{"formula": "β-GaS", "sg": "P63/mmc", "case": "Zn substituting for Ga, under +0.8% of biaxial strain in the (0001) plane, 1 in 16", "xc": "PBE+D3(BJ)", "lattice constant a [Å]": 3.617, "lattice constant c [Å]": 15.19, "mean distance from the doped site to its 4 nearest neighbours [Å]": 2.349, "change in volume per atom [%]": -1.710}
{"formula": "In1 N4 Sc1 Y2", "sg": "R3m", "case": "C substituting for N (CN) (next to 3 In and 3 Y), x_C = 6.25%", "xc": "GGA-PBEsol", "lattice constant a [Å]": 3.362, "lattice constant c [Å]": 32.27, "mean distance from the doped site to its 6 nearest neighbours [Å]": 2.359, "change in volume per atom [%]": 0.716}
{"formula": "Cd1 Mg1 Se2", "sg": "I-42d", "case": "Sb substituting for Se (SbSe), sublattice concentration 1/16", "xc": "GGA-PBEsol", "lattice constant a [Å]": 6.001, "lattice constant c [Å]": 12.24, "mean distance from the doped site to its 4 nearest neighbours [Å]": 2.770, "change in volume per atom [%]": 1.386}
{"formula": "Ge2 Mg1 Y2", "sg": "P4/mbm", "case": "Si substituting for Ge (SiGe), x_Si = 12.5%", "xc": "GGA-PBEsol", "lattice constant a [Å]": 7.195, "lattice constant c [Å]": 4.184, "mean distance from the doped site to its nearest neighbour [Å]": 2.462, "change in volume per atom [%]": -0.348}
{"formula": "orthorhombic BaBr2", "xc": "r²SCAN", "lattice constant a [Å]": 8.318, "lattice constant b [Å]": 4.987, "lattice constant c [Å]": 9.980, "density [g/cm³]": 4.767, "mean distance to the nearest neighbour [Å]": 3.290, "shortest distance between two atoms [Å]": 3.237, "experimental value": "a = 8.276, b = 4.956, c = 9.919 Å (diffraction, on the paper's own axes), density 4.8 g/cm³ (298 K)"}
{"formula": "Al1 Co1", "sg": "R-3m", "case": "Fe substituting for Co (FeCo), sublattice concentration 1/16", "xc": "GGA-PBEsol", "lattice constant a [Å]": 2.680, "lattice constant c [Å]": 11.56, "mean distance from the doped site to its 12 nearest neighbours [Å]": 2.582, "change in volume per atom [%]": 0.390}
{"formula": "Pt1 Se4 Sn1", "sg": "P2/m", "xc": "rVV10", "lattice constant a [Å]": 5.568, "lattice constant b [Å]": 3.891, "lattice constant c [Å]": 6.716, "density [g/cm³]": 7.189, "mean distance to the nearest neighbour [Å]": 2.614, "β of the conventional cell [°]": 91.16}
{"formula": "Bi1 Sb1 Se1 Te2", "sg": "P-1", "xc": "PBE+D3(BJ)", "lattice constant a [Å]": 4.242, "lattice constant b [Å]": 7.358, "lattice constant c [Å]": 10.15}
{"formula": "Hf4 S3 Se5", "case": "2D sheet", "xc": "GGA-PBE", "lattice constant a [Å]": 3.721, "lattice constant b [Å]": 12.87, "mean distance to the nearest neighbour [Å]": 2.599, "height between the outermost atoms [Å]": 3.310, "mean distance from Se to its 3 nearest neighbours [Å]": 2.685}
{"formula": "Nb1 Si6 Ta2", "sg": "C222", "case": "Hf substituting for Nb (HfNb), sublattice concentration 1/4", "xc": "GGA-PBE", "lattice constant a [Å]": 4.820, "lattice constant b [Å]": 8.340, "lattice constant c [Å]": 6.622, "mean distance from the doped site to its 10 nearest neighbours [Å]": 2.741, "change in volume per atom [%]": 0.738}
{"formula": "Mo1 S1 Se1", "sg": "P-6m2", "case": "As substituting for S (AsS), sublattice concentration 1/8", "xc": "PBE+D3(BJ)", "lattice constant a [Å]": 3.229, "lattice constant c [Å]": 12.19, "mean distance from the doped site to its 3 nearest neighbours [Å]": 2.537, "change in volume per atom [%]": -0.480}
{"formula": "Mn1 N2 Si1", "sg": "Pna2_1", "xc": "GGA-PBE", "lattice constant a [Å]": 5.230, "lattice constant b [Å]": 6.426, "lattice constant c [Å]": 5.112, "experimental value": "a = 5.268, b = 6.513, c = 5.074 Å (293 K, powder XRD, on the paper's own axes)"}